DFT results

* MnCo2 [P-3m1]: r²SCAN+DMFT at 600 K with a fixed double counting, paramagnetic gap in the paramagnetic DMFT spectral function 0.0 eV, maximum DMFT instantaneous local moment √⟨m_z²⟩ 3.27 μ_B
* Ce1 Ge5 Ru1 [C2/m, #12], double counting: fixed, bands: r2scan, kelvin: 600: r²SCAN+DMFT at 600 K with a fixed double counting and no 4f levels on trivalent Ce, paramagnetic gap in the paramagnetic DMFT spectral function 0.0 eV, DMFT mass renormalization 1.06, electronic specific heat coefficient γ per formula unit from dynamical mean-field theory 7.9 mJ/(mol K²), long-time μ_loc (DMFT) 0.10 μ_B, instantaneous on-site magnetic moment m_inst (DMFT) 1.435 μ_B
* Co6 Fe1 [C2/m, #12]: r²SCAN+DMFT at 600 K with a fixed double counting, paramagnetic gap in the paramagnetic DMFT spectral function 0.0 eV, maximum DMFT instantaneous local moment √⟨m_z²⟩ 2.58 μ_B, largest long-lived local moment along one axis in paramagnetic DMFT 2.24 μ_B
* spinel ZnCr2Se4, double counting: fixed, bands: pbesol, kelvin: 600: PBEsol+DMFT at 600 K with a fixed double counting, paramagnetic gap in the paramagnetic DMFT spectral function 0.8 eV, long-time μ_loc (DMFT) 3.24 μ_B, maximum DMFT instantaneous local moment √⟨m_z²⟩ 3.45 μ_B; vs lab value: ZnCr2Se4 (spinel, Fd-3m): optical gap = 1.3 eV (298 K)
* Al1 Ni1 Y1 [P-62m, #189]: r²SCAN+DMFT at 600 K with a fixed double counting, paramagnetic gap in the paramagnetic DMFT spectral function 0.0 eV, DMFT mass renormalization 1.10, electronic specific heat coefficient γ per formula unit from dynamical mean-field theory 5.9 mJ/(mol K²), maximum DMFT instantaneous local moment √⟨m_z²⟩ 0.97 μ_B, largest long-lived local moment along one axis in paramagnetic DMFT 0.00 μ_B
* Al1 Fe4 Ge1 [P3m1, #156], double counting: fixed, bands: r2scan, kelvin: 600: r²SCAN+DMFT at 600 K with a fixed double counting, paramagnetic gap in the paramagnetic DMFT spectral function 0.0 eV, largest long-lived local moment along one axis in paramagnetic DMFT 2.30 μ_B, maximum DMFT instantaneous local moment √⟨m_z²⟩ 2.62 μ_B
* Al1 Fe1 O5 Ti1 [Cmc21, #36], u: 12.0, double counting: following, bands: pbesol, kelvin: 600: PBEsol+DMFT at 600 K with U = 12 eV, paramagnetic gap in the paramagnetic DMFT spectral function 2.28 eV, largest long-lived local moment along one axis in paramagnetic DMFT 4.79 μ_B, maximum DMFT instantaneous local moment √⟨m_z²⟩ 4.81 μ_B
* Ga1 N2 Ti4 [Cmcm, #63], double counting: fixed, bands: r2scan, kelvin: 600: r²SCAN+DMFT at 600 K with a fixed double counting, paramagnetic gap in the paramagnetic DMFT spectral function 0.0 eV, DMFT mass renormalization 1.18
* Co3 Cu1 Y4 [Pmm2, #25]: r²SCAN+DMFT at 600 K with a fixed double counting, paramagnetic gap in the paramagnetic DMFT spectral function 0.0 eV, DMFT mass renormalization 1.24, electronic specific heat coefficient γ per formula unit from dynamical mean-field theory 29.6 mJ/(mol K²), maximum DMFT instantaneous local moment √⟨m_z²⟩ 1.42 μ_B, largest long-lived local moment along one axis in paramagnetic DMFT 0.25 μ_B
* Cd1 Cr2 S3 Se1 [Imm2, #44], double counting: following, kelvin: 600: r²SCAN+DMFT at 600 K, paramagnetic gap in the paramagnetic DMFT spectral function 1.6 eV, largest long-lived local moment along one axis in paramagnetic DMFT 3.12 μ_B, maximum DMFT instantaneous local moment √⟨m_z²⟩ 3.32 μ_B
* Nb1 Si1 Ti2 [P42/n, #86], double counting: fixed, bands: r2scan, kelvin: 600: r²SCAN+DMFT at 600 K with a fixed double counting, paramagnetic gap in the paramagnetic DMFT spectral function 0.0 eV, DMFT mass renormalization 1.10, electronic specific heat coefficient γ per formula unit from dynamical mean-field theory 8.4 mJ/(mol K²), largest long-lived local moment along one axis in paramagnetic DMFT 0.10 μ_B, maximum DMFT instantaneous local moment √⟨m_z²⟩ 1.73 μ_B
* TlNbSe2 [P-6m2]: r²SCAN+DMFT at 600 K with a fixed double counting, paramagnetic gap in the paramagnetic DMFT spectral function 0.0 eV, DMFT mass renormalization 1.04, instantaneous on-site magnetic moment m_inst (DMFT) 1.684 μ_B, long-time μ_loc (DMFT) 0.08 μ_B
* Al1 Co1 Fe2 [Immm, #71]: r²SCAN+DMFT at 600 K with a fixed double counting, paramagnetic gap in the paramagnetic DMFT spectral function 0.0 eV, maximum DMFT instantaneous local moment √⟨m_z²⟩ 2.27 μ_B, largest long-lived local moment along one axis in paramagnetic DMFT 1.71 μ_B
* MnBe3 [P4/mmm]: r²SCAN+DMFT at 600 K with a fixed double counting, paramagnetic gap in the paramagnetic DMFT spectral function 0.0 eV, maximum DMFT instantaneous local moment √⟨m_z²⟩ 1.80 μ_B, largest long-lived local moment along one axis in paramagnetic DMFT 0.70 μ_B
* Fe1 Ni5 P1 [P4/mmm, #123]: PBEsol+DMFT at 600 K with a fixed double counting, paramagnetic gap in the paramagnetic DMFT spectral function 0.0 eV, maximum DMFT instantaneous local moment √⟨m_z²⟩ 2.91 μ_B, largest long-lived local moment along one axis in paramagnetic DMFT 2.74 μ_B
* C1 Co3 Ta3 [Fd-3m, #227]: PBEsol+DMFT at 600 K with a fixed double counting, paramagnetic gap in the paramagnetic DMFT spectral function 0.0 eV, DMFT mass renormalization 1.46, electronic specific heat coefficient γ per formula unit from dynamical mean-field theory 20.9 mJ/(mol K²), maximum DMFT instantaneous local moment √⟨m_z²⟩ 1.53 μ_B, largest long-lived local moment along one axis in paramagnetic DMFT 0.40 μ_B
* NdNiAl4 [Cmcm]: r²SCAN+DMFT at 600 K with a fixed double counting, paramagnetic (remark: 4f levels left out; 4f moments left out) gap in the paramagnetic DMFT spectral function 0.0 eV, DMFT mass renormalization 1.00, electronic specific heat coefficient γ per formula unit from dynamical mean-field theory 4.0 mJ/(mol K²), maximum DMFT instantaneous local moment √⟨m_z²⟩ 0.91 μ_B, largest long-lived local moment along one axis in paramagnetic DMFT 0.00 μ_B
* Fe3 Ga16 Sc4 [P4/mmm, #123]: r²SCAN+DMFT at 600 K with a fixed double counting, paramagnetic gap in the paramagnetic DMFT spectral function 0.0 eV, DMFT mass renormalization 1.42, electronic specific heat coefficient γ per formula unit from dynamical mean-field theory 52.5 mJ/(mol K²), maximum DMFT instantaneous local moment √⟨m_z²⟩ 1.81 μ_B, largest long-lived local moment along one axis in paramagnetic DMFT 0.69 μ_B
* Ge1 Mn1 [P63/mmc, #194]: r²SCAN+DMFT at 600 K with a fixed double counting, paramagnetic gap in the paramagnetic DMFT spectral function 0.0 eV, maximum DMFT instantaneous local moment √⟨m_z²⟩ 3.15 μ_B, largest long-lived local moment along one axis in paramagnetic DMFT 2.86 μ_B; vs lab value: Ge1 Mn1 (P213): band gap = 0 eV (a metal, no gap)
* As1 Fe1 Ti1 [P-62m, #189]: r²SCAN+DMFT at 600 K with a fixed double counting, paramagnetic gap in the paramagnetic DMFT spectral function 0.0 eV, instantaneous on-site magnetic moment m_inst (DMFT) 1.961 μ_B, long-time μ_loc (DMFT) 1.12 μ_B
* Rh3 V13 [Pm-3m, #221], double counting: fixed, bands: r2scan, kelvin: 600: r²SCAN+DMFT at 600 K with a fixed double counting, paramagnetic gap in the paramagnetic DMFT spectral function 0.0 eV, DMFT mass renormalization 1.21, electronic specific heat coefficient γ per formula unit from dynamical mean-field theory 18.2 mJ/(mol K²), long-time μ_loc (DMFT) 0.13 μ_B, instantaneous on-site magnetic moment m_inst (DMFT) 1.852 μ_B
* Fe3 Zn2 [R-3m, #166]: r²SCAN+DMFT at 600 K with a fixed double counting, paramagnetic gap in the paramagnetic DMFT spectral function 0.0 eV, maximum DMFT instantaneous local moment √⟨m_z²⟩ 2.14 μ_B, largest long-lived local moment along one axis in paramagnetic DMFT 1.40 μ_B
* kagome Fe3Sn2 [R-3m]: r²SCAN+DMFT at 600 K with a fixed double counting, paramagnetic gap in the paramagnetic DMFT spectral function 0.0 eV, maximum DMFT instantaneous local moment √⟨m_z²⟩ 2.26 μ_B, long-time μ_loc (DMFT) 1.64 μ_B
* Ni2Rh7 [P-31m]: PBEsol+DMFT at 600 K with a fixed double counting, paramagnetic gap in the paramagnetic DMFT spectral function 0.0 eV, DMFT mass renormalization 1.40, electronic specific heat coefficient γ per formula unit from dynamical mean-field theory 50.5 mJ/(mol K²), maximum DMFT instantaneous local moment √⟨m_z²⟩ 1.31 μ_B, largest long-lived local moment along one axis in paramagnetic DMFT 0.20 μ_B
* Co2 In1 Pr1 [Pmma, #51]: PBEsol+DMFT at 600 K with a fixed double counting, paramagnetic (remark: 4f levels left out; 4f moments left out) gap in the paramagnetic DMFT spectral function 0.0 eV, DMFT mass renormalization 2.25, electronic specific heat coefficient γ per formula unit from dynamical mean-field theory 54.0 mJ/(mol K²), instantaneous on-site magnetic moment m_inst (DMFT) 1.633 μ_B, long-time μ_loc (DMFT) 0.88 μ_B
* Ba1 Cu3 Ni2 [Cmcm, #63]: PBEsol+DMFT at 600 K with a fixed double counting, paramagnetic gap in the paramagnetic DMFT spectral function 0.0 eV, DMFT mass renormalization 1.39, electronic specific heat coefficient γ per formula unit from dynamical mean-field theory 14.5 mJ/(mol K²), maximum DMFT instantaneous local moment √⟨m_z²⟩ 0.96 μ_B, largest long-lived local moment along one axis in paramagnetic DMFT 0.15 μ_B
* Ba1 Ni2 Zn9 [I41/amd, #141]: r²SCAN+DMFT at 600 K with a fixed double counting, paramagnetic gap in the paramagnetic DMFT spectral function 0.0 eV, DMFT mass renormalization 1.10, electronic specific heat coefficient γ per formula unit from dynamical mean-field theory 16.8 mJ/(mol K²), maximum DMFT instantaneous local moment √⟨m_z²⟩ 0.85 μ_B, largest long-lived local moment along one axis in paramagnetic DMFT 0.00 μ_B
* Al1 Co4 Mn3 [Im-3m, #229], double counting: fixed, bands: pbesol, kelvin: 600: PBEsol+DMFT at 600 K with a fixed double counting, paramagnetic gap in the paramagnetic DMFT spectral function 0.0 eV, largest long-lived local moment along one axis in paramagnetic DMFT 3.21 μ_B, maximum DMFT instantaneous local moment √⟨m_z²⟩ 3.44 μ_B
* In1 O1 Ti3 [Cmcm, #63]: r²SCAN+DMFT at 600 K with a fixed double counting, paramagnetic gap in the paramagnetic DMFT spectral function 0.0 eV, DMFT mass renormalization 1.27, electronic specific heat coefficient γ per formula unit from dynamical mean-field theory 8.7 mJ/(mol K²), instantaneous on-site magnetic moment m_inst (DMFT) 1.614 μ_B, long-time μ_loc (DMFT) 0.23 μ_B
* Co4 Ga1 Ge1 Mn2 [R-3m, #166]: r²SCAN+DMFT at 600 K with a fixed double counting, paramagnetic gap in the paramagnetic DMFT spectral function 0.0 eV, maximum DMFT instantaneous local moment √⟨m_z²⟩ 3.53 μ_B, largest long-lived local moment along one axis in paramagnetic DMFT 3.33 μ_B
* CrZrN2 [Pnma], double counting: following, bands: r2scan, kelvin: 600: r²SCAN+DMFT at 600 K, paramagnetic gap in the paramagnetic DMFT spectral function 0.0 eV, largest long-lived local moment along one axis in paramagnetic DMFT 1.30 μ_B, maximum DMFT instantaneous local moment √⟨m_z²⟩ 2.261 μ_B
* Cu1 N2 Ni1 Sr2 [P21/m, #11], double counting: following, bands: pbesol, kelvin: 600: PBEsol+DMFT at 600 K, paramagnetic gap in the paramagnetic DMFT spectral function 0.0 eV, DMFT mass renormalization 1.42, electronic specific heat coefficient γ per formula unit from dynamical mean-field theory 10.0 mJ/(mol K²), long-time μ_loc (DMFT) 0.22 μ_B, instantaneous on-site magnetic moment m_inst (DMFT) 1.013 μ_B